DFT results

Task: estimate the DFT (PBE) result for monoclinic ordered Sn₀.₅GeSi₁.₅N₄ [#6] (+2.4% biaxial strain in the (010) plane, other dimensions held).
Answer: static dielectric constant κ 10.4

Q: What does CHGNet 0.3.0 (machine-learned potential) give for cubic BN [#216] (+2% biaxial strain in the (001) plane, other dimensions held)?
A: The lowest q = 0 optical phonon frequency ν_opt (minus sign if imaginary) is 731.8 cm^-1.

Q: What does SevenNet-0 (machine-learned potential) give for RbAgF3 [Pm-3m] (+0.5% uniaxial strain along [111])?
A: The strain energy Es is 0.034 meV/atom and the uniaxial stress (+ tensile, − compressive) is 0.120 GPa.

Task: estimate the DFT (LDA) result for cubic ordered InSb₀.₂₅P₀.₇₅ [#215].
Answer: lowest q = 0 optical phonon frequency ν_opt (minus sign if imaginary) 53.13 cm^-1

Task: estimate the LDA (VWN) result for tetragonal FeLiP [#129] (+3% uniaxial strain along [001]).
Answer: density of electronic states g(E) within roughly 0.2 eV on either side of the Fermi level 0.511 states/eV per atom

Q: What does MACE-MPA-0 (machine-learned potential) give for tetragonal Au₂Bi₄LaY [#99]?
A: The ΔHf is -0.60 eV/atom.

Q: What does DFT (PBE) give for B31 NiSi?
A: The volume is 12.2 A^3/atom.
As measured, NiSi (Pnma) has a volume of 12.10 Å³/atom (diffraction).

Q: What does DFT (LDA) give for rocksalt BrLi [#225]?
A: The hole conductivity effective mass (directional harmonic mean) is 0.942 m₀.

Q: What does DFT (PBEsol) give for BiNiO3 [R3c] (+1.6% biaxial strain in the (0001) plane, other dimensions held)?
A: The density of electronic states g(E) within roughly 0.2 eV on either side of the Fermi level is 0.514 states/eV per atom, the strain energy Es is 6.376 meV/atom and the average in-plane stress (σxx + σyy)/2 (tensile > 0) is 5.958 GPa.

Task: estimate the DFT (LDA) result for rhombohedral LaAlO3 [R-3c] (+2% biaxial strain in the (0001) plane).
Answer: electron effective mass 0.94 m₀

Q: What does hybrid DFT (HSE06) give for trigonal GaIn₂P₃ [#156] (on the lattice of In2GaAs3)?
A: The calculated bandgap is 0.82 eV.

Task: estimate the HSEsol result for orthorhombic ordered Sn₀.₇₅Si₀.₂₅O₂ [#25].
Answer: calculated bandgap 3.00 eV

Task: estimate the DFT (PBEsol) result for Ruddlesden-Popper Sr2TiO4 [I4/mmm].
Answer: isotropic shear modulus μ (Hill approximation) 80.10 GPa, polycrystalline Young's modulus (Hill) 201.3 GPa, elastic constant C11 263.6 GPa, elastic constant C12 67.05 GPa and elastic constant C13 82.64 GPa

Q: What does DFT (LDA) give for monoclinic ordered CuIn₀.₅Al₀.₅O₂ [#12] (-1.6% uniaxial strain along [010])?
A: The electron effective mass is 0.53 m₀.

Task: estimate the DFT (PBE) result for MgNb2 [P63/mmc].
Answer: calculated bandgap 0.00 eV

Q: What does DFT (PBEsol) give for matlockite-type ClOSm?
A: The density of electronic states g(E) within roughly 0.2 eV on either side of the Fermi level is 2.412 states/eV per atom, the spin polarisation near the Fermi level is 100 % and the largest on-site spin moment is 5.031 μ_B.

Task: estimate the DFT (PBEsol) result for rhombohedral AgClNiSb [#160].
Answer: volume 19.4 A^3/atom

Task: estimate the PBE+D3 result for triclinic ordered CdSn₀.₂₅Ge₀.₂₅Si₀.₅N₂ [#1] (remark: doubtful: it includes the strain energy of another functional's geometry).
Answer: ΔHf -0.24 eV/atom

Q: What does DFT (PBEsol) give for hexagonal MnTe [#194] (-1% uniaxial strain along [11-20]) (remark: not the ground state; doubtful)?
A: The volume is 20.7 A^3/atom.
Measurements on unstrained MnTe (Fm-3m) find a volume of 26.73 Å³/atom (diffraction).

Task: estimate the DFT (PBE) result for monoclinic AlCuO₁₂Sb₄ [#10] (remark: doubtful).
Answer: density of electronic states g(E) within roughly 0.4 eV on either side of the Fermi level 0.119 states/eV per atom and spin polarisation near the Fermi level -42.77 %

Q: What does PBE+rVV10L give for trigonal NiPtS₂ [#164] (on the lattice of PdPtS2)?
A: The density of electronic states g(E) within roughly 0.2 eV on either side of the Fermi level is 0.620 states/eV per atom and the avg. Fermi velocity vF is 3.137 10⁵ m/s.

Task: estimate the hybrid DFT (HSE06) result for In3P2As [P3m1].
Answer: calculated bandgap 0.75 eV

Q: What does DFT (PBEsol) give for monoclinic Ag₂AsFO₃ [#15] (-1.5% uniaxial strain along [100])?
A: The longest center-to-vertex distance in the Ag coordination polyhedron is 2.733 angstrom and the average transverse strain is 0.904 %.

Q: What does GLLB-SC give for β-quartz GeO₂?
A: The electron effective mass is 0.42 m₀.

Task: estimate the DFT (LDA) result for Sn2Ge3Si3 [Cm] (-1.2% uniaxial strain along [100]).
Answer: density of electronic states g(E) within roughly 0.4 eV on either side of the Fermi level 0.058 states/eV per atom

Task: estimate the DFT (PBEsol) result for a 2D slab of CdMoO₆Se.
Answer: electron affinity 5.12 eV

Task: estimate the DFT (LDA) result for monoclinic Ge₃O₆S [#11].
Answer: volume 12.5 A^3/atom

Task: estimate the rVV10 result for SnGeS2 [Pmn21].
Answer: electron effective mass 0.35 m₀

Task: estimate the PET-OMat-S (machine-learned potential) result for orthorhombic ordered Mg₀.₅Zn₀.₅Te₀.₂₅Se₀.₇₅ [#42].
Answer: volume 26.8 A^3/atom

Q: What does DFT (PBE) give for cubic BaSnO3 [Pm-3m]?
A: The isotropic shear modulus μ (Hill approximation) is 88.48 GPa, the polycrystalline Young's modulus (Hill) is 217.6 GPa, the elastic constant C11 is 249.9 GPa, the elastic constant C12 is 76.05 GPa and the elastic constant C44 is 89.55 GPa.
Experimentally, it has a shear modulus of 99.9 GPa (ceramic, 298 K, 95% dense) and a Young's modulus of 244 GPa (cubic, ceramic).

Q: What does DFT (r2SCAN) give for orthorhombic AlInO₄Zn [#74] (+3.38% shear strain between [100] and [001])?
A: The strain energy Es is 4.244 meV/atom and the σ_shear is 3.630 GPa.

Q: What does DFT (r2SCAN) give for orthorhombic MoN₂Ti₂V [#44]?
A: The longest center-to-vertex distance in the Ti coordination polyhedron is 2.127 angstrom.